Simulation summary

| Compound | Symmetry | Case | experimental value | Method | Remark | Result |
|---|---|---|---|---|---|---|
| tetragonal La2CoO4 | I4/mmm | spins alternating (001) planes | - | PBE | doubtful: the average over energy may be far from the value at the Fermi level itself, and can even change the other way | electronic density of states near the Fermi level (within about 0.4 eV) 0.312 states/eV per atom |
| Au3CuBi4 | P2/m | - | - | PET-MAD-S 1.6 (machine-learned potential) | - | cell volume per atom 24.7 Å³/atom |
| TaNbP2 | Pmm2 | +1% uniaxial strain along [010] | - | PBEsol | - | longest Nb–X distance (X = first-shell neighbor) 2.527 Å; mean transverse normal strain -0.319 % |
| GaAsP2S6 | P21 | at the lattice parameters of GaAsP2Se6 | - | HSE06@PBE | - | theoretical smallest valence-to-conduction band gap at the same k-point 1.925 eV |
| Ti3Nb5C4 | P3m1 | - | - | PET-OMat-S (machine-learned potential) | - | cell volume per atom 13.7 Å³/atom |
| Pd2IrPtGe4 | Pm | - | - | MACE-MPA-0 (machine-learned potential) | - | cell volume per atom 16.4 Å³/atom |
| L12 LuGa3 | - | - | Debye temperature = 187 K (AuCu3 type, single crystal, Bloch-Grüneisen fit to resistivity) | r²SCAN | - | single-crystal elastic constant C44 47.77 GPa; polycrystalline Poisson's ratio ν (Hill average) 0.259; isotropic aggregate VP 4.069 km/s; polycrystalline shear wave velocity 2.319 km/s; ΘD (elastic) 292.0 K |
| VWO5 | I4mm | at the lattice parameters of HfWO5 | - | PBE | - | mean distance to the closest neighbouring atom 1.917 Å; average distance from the V site to its 5 nearest neighbors 1.960 Å |
| PbZrO3 | P4mm | - | PbZrO3 (Pbam): volume = 14.25 Å³/atom (300 K, diffraction) | PBEsol | - | cell volume per atom 14.3 Å³/atom |
| ordered In0.125Ga0.875Te0.375Se0.625 | P3m1 | - | - | PET-MAD-S 1.6+D3(BJ) (machine-learned potential) | - | bulk modulus B 29 GPa |
| PbGeC2 | P-4m2 | +2% strain applied along the [110] axis | - | PBE | - | lowest optical phonon frequency at Γ (imaginary shown as negative) 125.0 cm⁻¹ |
| ScYO3 | Cm | - | - | r²SCAN | - | average first-shell bond length around the Y site 2.233 Å |
| SnGeSi | P3m1 | - | - | MS2 | - | electronic density of states near the Fermi level (within about 0.2 eV) 0.015 states/eV per atom |
| vacancy-ordered double perovskite Cs2SnCl6 | - | - | - | PBE | - | arithmetic mean of the Voigt and Reuss shear moduli 5.95 GPa; Hill Young's modulus EH 15.20 GPa; single-crystal elastic constant C11 17.63 GPa; single-crystal elastic constant C12 8.31 GPa; single-crystal elastic constant C44 7.00 GPa |
| ordered W0.5Mo0.5S1.5Te0.5 | P3m1 | +3% (0001) biaxial strain, out-of-plane dimension fixed | - | PET-OMat-S+D3(BJ) (machine-learned potential) | - | strain energy per atom 25.91 meV/atom; average in-plane stress (tensile positive) 6.800 GPa |
| ordered MoS0.5Se1.5 | P-6m2 | - | - | MS2 | doubtful: it includes the strain energy of another functional's geometry | formation enthalpy -0.73 eV per atom |
| Na4OsN2S | P4/mmm | - | - | PBEsol | - | electronic density of states near the Fermi level (within about 0.2 eV) 0.166 states/eV per atom |
| ordered ZnSe0.5Te0.5 | P3m1 | +1.5% isotropic strain within the (11-20) plane | - | PBE | - | lowest optical phonon frequency at Γ (imaginary shown as negative) 44.89 cm⁻¹ |
| TaSbO5 | I4mm | - | - | revPBE | - | theoretical smallest valence-to-conduction band gap at the same k-point 1.968 eV |
| ZnTiIr2 | Fm-3m | -0.8% isotropic strain within the (111) plane | - | PBE | - | strain energy per atom 2.637 meV/atom; average in-plane stress (tensile positive) -3.702 GPa |
| sinoite (Si2N2O) | - | +3.6% (010) biaxial strain, out-of-plane dimension fixed | - | MACE-MPA-0 (machine-learned potential) | - | strain energy per atom 36.91 meV/atom; average in-plane stress (tensile positive) 12.92 GPa |
| BaHfZn2 | P4/mmm | under uniaxial strain of +2% in the [110] direction, other dimensions fixed | - | PBEsol | without LO-TO splitting | highest Γ-point phonon frequency 151 cm⁻¹ |
| RuCoCdAl | P4mm | - | - | MACE-MPA-0 (machine-learned potential) | - | single-crystal elastic constant C44 89.90 GPa; polycrystalline Poisson's ratio ν (Hill average) 0.304; isotropic aggregate VP 4.795 km/s; polycrystalline shear wave velocity 2.543 km/s; ΘD (elastic) 346.5 K |
| ZrO2 | Pca21 | -3% uniaxial strain along [010] | unstrained ZrO2 (monoclinic, P21/c): smallest direct gap = 5.3 eV (electron energy loss spectroscopy) | HSE06@PBE | - | theoretical smallest valence-to-conduction band gap at the same k-point 5.884 eV |
| ordered HfSn0.5Si0.25Ge0.25O4 | P-4m2 | -1.6% strain applied along the [110] axis | - | PBEsol | - | strain energy per atom 0.976 meV/atom; σ_uniaxial (tensile > 0) -1.508 GPa |
| Ga2CuIn | P4/mmm | - | - | PBEsol | without LO-TO splitting | highest Γ-point phonon frequency 165 cm⁻¹ |
| InBiSb4Se6Te3 | - | ultrathin sheet, +4.8% equibiaxial in-plane strain | - | PBE | doubtful | ionization potential 5.39 eV |
| Cs2LiVO4 | Cmc21 | +1% isotropic strain within the (001) plane | - | PBEsol | doubtful | orientationally averaged effective hole mass (harmonic average) 7.449 m0 |
| B2NAs | P3m1 | at the lattice parameters of B2NP | - | PET-OMat-S (machine-learned potential) | - | arithmetic mean of the Voigt and Reuss shear moduli 127.0 GPa; Hill Young's modulus EH 328.5 GPa; single-crystal elastic constant C11 368.2 GPa; single-crystal elastic constant C12 165.1 GPa; single-crystal elastic constant C13 173.6 GPa; single-crystal elastic constant C33 719.8 GPa |
| Ti3VSi8 | Cm | - | - | r²SCAN | - | formation enthalpy -0.48 eV per atom |
| InAlN2 | Pna21 | - | - | r²SCAN | - | formation enthalpy -0.90 eV per atom |
| LuPt2Si2 | I4/mmm | - | - | r2SCAN+D3(BJ)-ATM | doubtful: it includes the strain energy of another functional's geometry | formation enthalpy -1.04 eV per atom |